Simulation summary

| Compound | Symmetry | Case | Method | Remark | Result | measured |
|---|---|---|---|---|---|---|
| (0 1 1)-oriented Na5AsS4Br2 surface | Amm2 | - | r2SCAN+rVV10 | perhaps lowered by a distortion | surface energy γ 0.3 J/m^2 | - |
| Fe2O(SO4)2 | C2/m | gap: HSE06, wavelength: 276, period: 110, width: 33, height: 167 | r2SCAN+U with the gap of HSE06, with independent particles | - | thin-film refractive index (n) at λ = 276 nm 2.17; optical constant k of the film at 276 nm 0.64 | - |
| chalcopyrite CuGaTe2 | I-42d | temperature: 300 | Boltzmann equation in r2SCAN | - | average lattice thermal conductivity at 300 K from the Boltzmann transport equation with r2SCAN 11.83 W/m·K; lattice thermal conductivity along the least conductive direction at 300 K (r2SCAN) 11.8 W/m·K; r2SCAN Boltzmann-transport lattice thermal conductivity anisotropy (highest/lowest direction) at 300 K 1.00; mean ratio of phonon line width to phonon frequency at 300 K (DFT-BTE, r2SCAN) 1.01 %; off-diagonal share of the lattice thermal conductivity at 300 K from r2SCAN Boltzmann transport 1.23 % | thermal conductivity = 6.7 W/(m K) (300 K, less the electrons' part, lattice part) |
| Mo2Ga5 | P4/mbm | - | r²SCAN | - | E_form -0.1 eV/atom | - |
| ScAsO3 | R3m | - | HSE06 | - | computed smallest direct gap 5.83 eV; density 3.83 g/cm³; signed distance to the hull of all other phases (positive above) 28 meV/atom | - |
| BaGd2S4 | Pnma | - | r²SCAN | - | computed band gap Eg 2.1 eV | - |
| Ho2FeAl3 | R-3m | - | r2SCAN+rVV10, for the best-conducting or the mean polarisation | - | lowest plasmon energy ħω_p (highest-conductivity or averaged polarization) 15.08 eV | - |
| Gd3CuO6 | Amm2 | - | r2SCAN+U, with HSE06's ε∞ | - | maximum phonon frequency ω_max at Γ (with NAC) 680 cm⁻¹; birefringence Δn at zero frequency 0.158 | - |
| HoRuGa3 | Pm-3m | - | r²SCAN | - | bandwidth of hyperbolic dispersion 0.00 eV; chroma C* 4; lightness index L* 78; a* (redness/greenness) -2; CIE 1976 colour parameter b* 3; smallest principal plasma frequency ħω_p 3.59 eV | - |
| corundum-type Mg4Ta2O9 | P-3c1 | - | r²SCAN | - | density 6.20 g/cm³; signed distance to the hull of all other phases (positive above) -24 meV/atom; crystal binding energy relative to isolated atoms 6.32 eV/atom | - |
| MnFeGaO4 | Imma | - | HSE06, on the structure from r2SCAN+U, of the electrons alone, at long wavelengths | - | birefringence 0.025; optical refractive index 2.124 | - |
| PdGeTe4 | P2/m | - | rev-vdW-DF2 | - | magnetization M 0.0 μ_B/atom | - |
| HfZr2N4 | Pnma | - | r²SCAN | - | bulk modulus K 223 GPa | - |
| Pt4V2O9 | C2/c | - | r2SCAN+U | - | modulus of rigidity 40 GPa; E 107 GPa | - |
| stannite Cu2CdSiTe4 | I-42m | gap: own, wavelength: 1550, thickness: 500 | r2SCAN with independent particles and r2SCANh's gap, at long wavelengths | - | zero-frequency IPA refractive index n(0) 3.083; independent-particle birefringence Δn in the long-wavelength limit 0.094 | - |
| ZrSnTe | P4/nmm | - | r2SCAN+rVV10 | - | ωp,min over all directions 0.83 eV; largest principal plasma frequency 2.75 eV; ħω_p,a 2.75 eV; b-axis plasma frequency 2.75 eV; unscreened plasma frequency along c 0.83 eV; Fermi velocity (RMS average) 4.93 10⁵ m/s | - |
| CaNb2O4 | Pbcm | - | TASK | - | computed Eg^dir − Eg (TASK) 0.00 eV | - |
| CuMg2GaSe4 | I-42m | - | r2SCAN+rVV10 | - | maximum M2 (longitudinal acoustic mode) 7.50 10⁻¹⁵ s³/kg; Brillouin figure (n⁷p²/ρv)_max 46.0 10⁻⁹ m² s/kg; pressure coefficient of the mean refractive index -3.72 10⁻³ per GPa; largest stress-optical coefficient 23.32 per TPa | - |
| HgZnSi2As4 | I-4 | - | r2SCAN+rVV10 | - | aa component of the lattice thermal conductivity tensor at 300 K (BTE with r2SCAN force constants) 5.10 W/m·K; phonon thermal conductivity along b at 300 K from r²SCAN Boltzmann transport calculations 5.10 W/m·K; phonon thermal conductivity along the c axis at 300 K from r2SCAN Boltzmann transport calculations 4.02 W/m·K; phonon mean free path at 50% cumulative lattice thermal conductivity at 300 K (BTE, r2SCAN) 112.5 nm; average lattice thermal conductivity κL at 300 K without isotope scattering (Boltzmann transport equation, r2SCAN) 4.82 W/m·K; fractional four-phonon contribution to the inverse lifetime of heat-carrying phonons at 300 K from Boltzmann transport theory at the r2SCAN level 17.2 % | - |
| ordered CdSe0.75S0.25 | Pmn21 | - | r2SCAN+rVV10 | - | aa component of the lattice thermal conductivity tensor at 300 K (BTE with r2SCAN force constants) 4.49 W/m·K; phonon thermal conductivity along b at 300 K from r²SCAN Boltzmann transport calculations 4.46 W/m·K; phonon thermal conductivity along the c axis at 300 K from r2SCAN Boltzmann transport calculations 4.90 W/m·K; phonon mean free path at 50% cumulative lattice thermal conductivity at 300 K (BTE, r2SCAN) 153.0 nm; average lattice thermal conductivity κL at 300 K without isotope scattering (Boltzmann transport equation, r2SCAN) 4.68 W/m·K; fractional four-phonon contribution to the inverse lifetime of heat-carrying phonons at 300 K from Boltzmann transport theory at the r2SCAN level 40.0 % | - |
| cristobalite-type BAsO4 | I-4 | - | strained cells' stresses (r2SCAN) | - | AMSET input longitudinal modulus 120 GPa | - |
| LiMnVO4 | Cmcm | - | Boltzmann equation in the hybrid HSE06 | without scattering by spins | max/min LTC anisotropy at 300 K (DFT-HSE06 + BTE) 1.25; lattice thermal conductivity along the least conductive direction at 300 K (BTE, HSE06) 4.50 W/m·K; mean phonon thermal conductivity at 300 K from Boltzmann transport with the HSE06 hybrid functional 5.00 W/m·K; average lattice thermal conductivity at 300 K for a grain size of 50 nm (HSE06) 3.4 W/m·K | - |
| chalcopyrite BeGeP2 | - | - | r2SCAN+rVV10 | - | lattice thermal conductivity along the most conductive direction at 300 K (BTE, r2SCAN) 68.85 W/m·K | - |
| YHf2N3 | P-3m1 | - | r2SCAN with the coupling to phonons | - | r2SCAN Sommerfeld coefficient 5.57 mJ/(mol K²) | - |